{"compound": "ilmenite-type ZnSnO3", "space_group": "R-3", "system": "Ta substituting for Sn, 25% Ta", "measured": "undoped ZnSnO3 (R-3): optical gap 3.7 eV (at an unstated temperature, by optical absorption)", "method": "r²SCAN+SOC", "theoretical widest band gap in the vicinity of the Fermi level [eV]": 2.290, "theoretical ε(lowest unoccupied) − ε(highest occupied) [eV]": 0.000}